Sr2GaOsO6 (R-3m) | r2SCAN+rVV10 | calculated density: 7.34 g/cm^3 | cohesive energy per atom: 5.58 eV/atom
potassium hexafluoroiodate (KIF6) (R-3) | r²SCAN | volume: 15.6 Å³/atom
ordered TlI0.25Cl0.75 (Pm) | HSE06 | calculated Eg (direct): 2.74 eV
rock-salt RbF (Fm-3m) | r2SCAN+rVV10 | volume: 21.8 Å³/atom; vs experiment: volume 22.43 Å³/atom (diffraction)
GdScBi (I4/mmm) | r²SCAN | calculated electronic band gap: 0.00 eV
NaScTi2O6 (R3) | HSE06 | calculated Eg (direct): 5.23 eV
Tl2HgSe4 (I-4) | r2SCAN+rVV10 | calculated density: 7.50 g/cm^3 | decomposition energy ΔEd (compound minus competing phases): 40 meV per atom | cohesive energy per atom: 2.57 eV/atom
NaMgPO4·H2O (Pmn21) | HSE06 | calculated Eg (direct): 6.65 eV
LiEuF3 (Pnma) | r²SCAN | volume: 11.8 Å³/atom
CrB-type ZrPt | r²SCAN | calculated electronic band gap: 0.00 eV; vs experiment: band gap 0 eV (a metal, no gap)
ScTiCo2 (Fm-3m), (110) facet | r²SCAN | WF: 4.10 eV
Cs2GeI2Cl4 (I4/mmm) | r2SCAN+rVV10 | calculated density: 4.12 g/cm^3 | decomposition energy ΔEd (compound minus competing phases): 29 meV per atom | cohesive energy per atom: 2.99 eV/atom
Y4Bi2O9 (C2/m) | r²SCAN | volume: 14.6 Å³/atom
ScNi (Cmcm) | r²SCAN | K0: 101 GPa
Zn3SiSb2Te2 (P-4m2) | r2SCAN+rVV10 | volume: 27.6 Å³/atom
CsAgHgS2 (I-4m2) | r²SCAN | volume: 26.9 Å³/atom
Be2Al2S5 (C2/c) | HSE06 | calculated Eg (direct): 3.50 eV
calcium carbonate (CaCO3) (Cmcm) | r²SCAN | magnetic moment per atom: 0.00 μB/atom
ZnNiF5 (C2) | r2SCAN+U | formation enthalpy: -2.13 eV/atom
Li4CaZnFe4O10 (P1) | PET-OMat, harmonic, on a structure that the potential relaxed and DFT didn't | frequency of the softest zone-centre optic mode with a machine-learning interatomic potential (negative when imaginary): 113 cm⁻¹ | ω_max(Γ) (MLIP, no LO-TO splitting): 662 cm⁻¹ | phonon ω_min over cell-doubling q (ML potential, < 0 if imaginary): 60 cm⁻¹ | most negative phonon frequency (MLIP, 0 if no imaginary modes): 0 cm⁻¹ | maximum phonon frequency (machine-learning potential): 688 cm⁻¹ | ⟨ωph⟩ (ML potential): 350 cm⁻¹
Al2VO3(OH)3 (P212121) | r2SCAN+U+rVV10 | calculated density: 3.83 g/cm^3 | decomposition energy ΔEd (compound minus competing phases): 25 meV per atom
magnesium tetraboride (MgB4) (Imma) | r²SCAN | formation enthalpy: 0.18 eV/atom; vs experiment: MgB4 (Pnma): formation enthalpy -73.67 kJ/mol (calorimetry)
LaAlGe (P-6m2) | r²SCAN | formation enthalpy: -0.79 eV/atom
ErRu2Ge2 (I4/mmm) | PBE | calculated density: 9.62 g/cm^3 | decomposition energy ΔEd (compound minus competing phases): -42 meV per atom | density of states at the Fermi energy: 0.54 per eV per atom